{"formula": "Pb2SnTiO6", "sg": "Pmm2, #25", "case": "biaxial ε_∥ = +0.8%, (001) plane", "xc": "DFT (LDA)", "CBM effective mass [m_e]": 0.74}
{"formula": "ordered Ba0.5Sr0.5HfPt2Bi2", "sg": "R3m, #160", "xc": "PET-OMat-S (machine-learned potential)", "enthalpy of formation [eV per atom]": -0.7}
{"formula": "copper diphosphide", "sg": "P2_1/c, #14", "xc": "DFT (PBEsol)", "shortest Cu nearest-neighbour distance [Å]": 2.234, "maximum distance from Cu to its first-shell neighbors [Å]": 2.439}
{"formula": "LiPt6Pd", "sg": "P4/mmm, #123", "xc": "vdW-DF-cx", "remark": "doubtful: it includes the strain energy of another functional's geometry", "enthalpy of formation [eV per atom]": -0.2}
{"formula": "AgNO2", "sg": "Imm2", "xc": "DFT (PBEsol)", "remark": "without LO-TO splitting", "maximum zone-center phonon frequency (no LO-TO splitting) [cm⁻¹]": 1293}
{"formula": "Ba2FeNbO6", "sg": "P4/mmm", "case": "P4/mmm order with 33% unlike pairs", "xc": "DFT (PBEsol)", "average volume per atom [Å3/atom]": 13}
{"formula": "CdZnSn2O6", "sg": "R3", "case": "+3.38% shear strain between [1-100] and [0001]", "xc": "DFT (PBEsol)", "strain-induced change in total energy [meV/atom]": 1.191, "tangential stress [GPa]": 0.924}
{"formula": "HfSeTe", "sg": "P-6m2, #187", "xc": "DFT (LDA)", "average volume per atom [Å3/atom]": 26}
{"formula": "YScV2O6", "sg": "P-3m1, #164", "case": "spin-polarized, FM", "xc": "WC", "electronic density of states near the Fermi level (within about 0.2 eV) [states/eV per atom]": 0.320, "degree of spin polarisation around E_F [%]": 49.22, "largest on-site spin moment [Bohr magnetons]": 1.306}
{"formula": "zirconium diselenide", "sg": "Fm-3m, #225", "xc": "PET-OMat-S (machine-learned potential)", "remark": "doubtful: it includes the strain energy of another functional's geometry", "ΔE relative to P21/c [meV/atom]": 216.3}
{"formula": "TiWS3Se", "sg": "P3m1, #156", "xc": "r²SCAN+rVV10", "remark": "doubtful: it includes the strain energy of another functional's geometry", "enthalpy of formation [eV per atom]": -1.1}
{"formula": "ordered LiTa0.5Nb0.5O3", "sg": "R3, #146", "case": "R3 site ordering, fraction of unlike pairs = 100%", "xc": "MACE-MPA-0+D3(BJ) (machine-learned potential)", "average volume per atom [Å3/atom]": 11}
{"formula": "orthorhombic tantalum(V) nitride", "case": "biaxial ε_∥ = -2%, (001) plane", "xc": "PET-MAD-S 1.6+D3(BJ) (machine-learned potential)", "average volume per atom [Å3/atom]": 12, "lab value": "unstrained Ta3N5 (Cmcm): volume = 12.73 Å³/atom (diffraction)"}
{"formula": "NbW3S8", "sg": "Pmm2, #25", "case": "+2.4% [001] uniaxial strain, lateral dimensions fixed", "xc": "GFN1-xTB (tight binding)", "computed band gap [eV]": 0.0}
{"formula": "PbAl2HfO6", "sg": "P4/mmm, #123", "case": "at p = 6 GPa", "xc": "mBJ", "hole effective mass m_h* harmonically averaged over directions [m_e]": 0.526}
{"formula": "Ga2Al2GeO8", "sg": "C2/m, #12", "xc": "MACE-MPA-0 (machine-learned potential)", "Hill shear modulus [GPa]": 79.05, "VRH Young's modulus [GPa]": 203.8, "isotropic Poisson ratio (VRH)": 0.289, "longitudinal wave speed c_L in a polycrystal [km s⁻¹]": 7.587, "transverse sound velocity v_t of the polycrystalline aggregate [km s⁻¹]": 4.133, "Debye temperature from elastic constants [K]": 619.5}